{"compound": "In₂TlLiC₂", "space_group": "P6̄m2", "method": "PBEsol", "elastic constant C33 [GPa]": 54.97, "elastic constant C44 [GPa]": 12.13}
{"compound": "Al₂GaP₃", "space_group": "P3m1", "method": "PBEsol", "elastic constant C33 [GPa]": 169.6, "elastic constant C44 [GPa]": 42.19, "Poisson's ratio (Hill average)": 0.265, "Vickers hardness (empirical estimate) [GPa]": 7.248, "longitudinal speed of sound in a polycrystal [km/s]": 7.142, "transverse speed of sound in a polycrystal [km/s]": 4.036}
{"compound": "w-boron nitride", "space_group": "P6₃mc", "method": "LDA", "elastic constant C33 [GPa]": 1092, "elastic constant C44 [GPa]": 343.6, "Poisson's ratio (Hill average)": 0.125, "Vickers hardness (empirical estimate) [GPa]": 60.78, "longitudinal speed of sound in a polycrystal [km/s]": 16.23, "transverse speed of sound in a polycrystal [km/s]": 10.63, "measured": "Knoop hardness = 3400 kgf/mm², or 33.34 GPa (wurtzite), longitudinal speed of sound = 16000 m/s, or 16 km/s (wurtzite, orientational average, inelastic X-ray scattering), transverse speed of sound = 11450 m/s, or 11.45 km/s (wurtzite, orientational average, inelastic X-ray scattering); BN (cubic, F-43m): Poisson's ratio = 0.15"}
{"compound": "AlScSb₂", "space_group": "P3m1", "method": "LDA", "elastic constant C33 [GPa]": 84.22, "elastic constant C44 [GPa]": 3.83, "Poisson's ratio (Hill average)": 0.413, "longitudinal speed of sound in a polycrystal [km/s]": 3.842, "transverse speed of sound in a polycrystal [km/s]": 1.477, "elastic Debye temperature [K]": 158.5}
{"compound": "AlGa₂Sb₃", "space_group": "I4̄m2", "method": "PBEsol", "elastic constant C33 [GPa]": 80.72, "elastic constant C44 [GPa]": 38.19, "Poisson's ratio (Hill average)": 0.257, "Vickers hardness (empirical estimate) [GPa]": 4.587, "longitudinal speed of sound in a polycrystal [km/s]": 4.267, "transverse speed of sound in a polycrystal [km/s]": 2.440}
{"compound": "α-quartz SiO2", "space_group": "P3221", "method": "PBEsol", "elastic constant C33 [GPa]": 88.63, "elastic constant C44 [GPa]": 52.48, "measured": "C33 = 106.1 GPa (quartz, single crystal), C44 = 58.26 GPa (α-quartz)"}
{"compound": "Ga₂SeS", "space_group": "P6̄m2", "method": "PBE+D3", "elastic constant C33 [GPa]": 55.08, "elastic constant C44 [GPa]": 12.41, "Poisson's ratio (Hill average)": 0.237}
{"compound": "AlScP₂", "space_group": "P3m1", "method": "LDA", "elastic constant C33 [GPa]": 107.2, "elastic constant C44 [GPa]": 9.06, "Poisson's ratio (Hill average)": 0.402, "longitudinal speed of sound in a polycrystal [km/s]": 6.271, "transverse speed of sound in a polycrystal [km/s]": 2.543, "elastic Debye temperature [K]": 304.2}
{"compound": "Th₂AsO₂I", "space_group": "P4mm", "method": "r2SCAN", "elastic constant C33 [GPa]": 28.07, "elastic constant C44 [GPa]": 26.53, "Poisson's ratio (Hill average)": 0.177, "longitudinal speed of sound in a polycrystal [km/s]": 3.210, "transverse speed of sound in a polycrystal [km/s]": 2.010, "elastic Debye temperature [K]": 232.1}
{"compound": "TlSe-type TlInTe₂", "method": "PBEsol", "elastic constant C33 [GPa]": 61.99, "elastic constant C44 [GPa]": 16.68, "Poisson's ratio (Hill average)": 0.257, "longitudinal speed of sound in a polycrystal [km/s]": 2.500, "transverse speed of sound in a polycrystal [km/s]": 1.430, "elastic Debye temperature [K]": 149.8, "measured": "Debye temperature = 148 K (TlSe type)"}
{"compound": "MoW₃Te₈", "space_group": "P6̄m2", "method": "rVV10", "elastic constant C33 [GPa]": 50.86, "elastic constant C44 [GPa]": 17.00}
{"compound": "HfO2", "space_group": "P42/nmc", "method": "LDA", "elastic constant C33 [GPa]": 383.1, "elastic constant C44 [GPa]": 44.07}
{"compound": "2H-gallium(III) antimonide", "method": "r2SCAN", "elastic constant C33 [GPa]": 122.6, "elastic constant C44 [GPa]": 27.47, "Poisson's ratio (Hill average)": 0.248, "Vickers hardness (empirical estimate) [GPa]": 4.906, "longitudinal speed of sound in a polycrystal [km/s]": 4.194, "transverse speed of sound in a polycrystal [km/s]": 2.426, "measured": "GaSb (F-43m): longitudinal speed of sound = 4.3 km/s, transverse speed of sound = 2.52 km/s; GaSb (sphalerite, F-43m): Poisson's ratio = 0.3, Knoop hardness = 4.48 GPa (varies by 0.27 GPa with indenter orientation)"}
{"compound": "trigonal elemental selenium", "space_group": "P3₂21", "method": "r2SCAN", "remark": "doubtful: it relaxed to a cell whose proportions differ from the given one's by over 8%", "elastic constant C33 [GPa]": 80.75, "elastic constant C44 [GPa]": 14.33, "Poisson's ratio (Hill average)": 0.270, "longitudinal speed of sound in a polycrystal [km/s]": 2.337, "transverse speed of sound in a polycrystal [km/s]": 1.312, "elastic Debye temperature [K]": 141.5, "measured": "C33 = 74.1 GPa, C44 = 18.3 GPa (single crystal), Poisson's ratio = 0.27 (from measured elastic constants, ultrasonic), longitudinal speed of sound = 3350 m/s (293 K), Debye temperature = 152 K; Se (amorphous): transverse speed of sound = 0.96 km/s (290 K)"}
{"compound": "lithium zirconium nitride (Li₂ZrN₂)", "space_group": "P3̄m1", "method": "PBEsol", "elastic constant C33 [GPa]": 205.6, "elastic constant C44 [GPa]": 108.4, "Poisson's ratio (Hill average)": 0.169, "longitudinal speed of sound in a polycrystal [km/s]": 8.233, "transverse speed of sound in a polycrystal [km/s]": 5.198, "elastic Debye temperature [K]": 790.9}
{"compound": "NbSnSr₂O₆", "space_group": "P4/mmm", "method": "PBE", "elastic constant C33 [GPa]": 242.5, "elastic constant C44 [GPa]": 61.56, "Poisson's ratio (Hill average)": 0.228, "longitudinal speed of sound in a polycrystal [km/s]": 6.025, "transverse speed of sound in a polycrystal [km/s]": 3.576, "elastic Debye temperature [K]": 490.4}
{"compound": "SnSi7", "space_group": "I-42m", "method": "r2SCAN", "elastic constant C33 [GPa]": 149.0, "elastic constant C44 [GPa]": 72.83, "Poisson's ratio (Hill average)": 0.219, "Vickers hardness (empirical estimate) [GPa]": 9.176, "longitudinal speed of sound in a polycrystal [km/s]": 7.478, "transverse speed of sound in a polycrystal [km/s]": 4.486}
{"compound": "CdGe2I6", "space_group": "P-3m1", "method": "rVV10", "elastic constant C33 [GPa]": 28.89, "elastic constant C44 [GPa]": 6.40, "Poisson's ratio (Hill average)": 0.298}
{"compound": "CuAgI₂", "space_group": "P3m1", "method": "PBEsol", "elastic constant C33 [GPa]": 69.30, "elastic constant C44 [GPa]": 8.15}
{"compound": "InGaP2", "space_group": "P3m1", "method": "PBEsol", "elastic constant C33 [GPa]": 159.0, "elastic constant C44 [GPa]": 32.38}
{"compound": "rutile SnO2", "space_group": "P42/mnm", "method": "AM05", "elastic constant C33 [GPa]": 376.8, "elastic constant C44 [GPa]": 81.52, "Poisson's ratio (Hill average)": 0.305, "measured": "C33 = 449.6 GPa (cassiterite (rutile structure), 298 K), C44 = 103.7 GPa (single crystal), Poisson's ratio = 0.29 (single crystal, Voigt-Reuss-Hill average of ultrasonic elastic constants)"}
{"compound": "1T-hafnium(IV) selenide", "space_group": "P3̄m1", "method": "PBE+D3(BJ)", "elastic constant C33 [GPa]": 46.50, "elastic constant C44 [GPa]": 14.46}
{"compound": "wurtzite CdS", "space_group": "P63mc", "method": "PBE", "elastic constant C33 [GPa]": 87.45, "elastic constant C44 [GPa]": 15.18, "Poisson's ratio (Hill average)": 0.355, "longitudinal speed of sound in a polycrystal [km/s]": 4.089, "transverse speed of sound in a polycrystal [km/s]": 1.941, "elastic Debye temperature [K]": 219.8, "measured": "C33 = 93.8 GPa (hexagonal, single crystal, constant electric field), C44 = 15.04 GPa (hexagonal, single crystal, constant electric field), Poisson's ratio = 0.364 (isotropic average of measured elastic constants), longitudinal speed of sound = 4.24 km/s (wurtzite), transverse speed of sound = 1800 m/s (hexagonal, point group 6mm, single crystal, shear mode), Debye temperature = 219 K"}
{"compound": "InTlZn₄Sr₂", "space_group": "R3̄m", "method": "PBE+D3", "elastic constant C33 [GPa]": 54.84, "elastic constant C44 [GPa]": 14.25, "Poisson's ratio (Hill average)": 0.322, "longitudinal speed of sound in a polycrystal [km/s]": 2.844, "transverse speed of sound in a polycrystal [km/s]": 1.458, "elastic Debye temperature [K]": 170.2}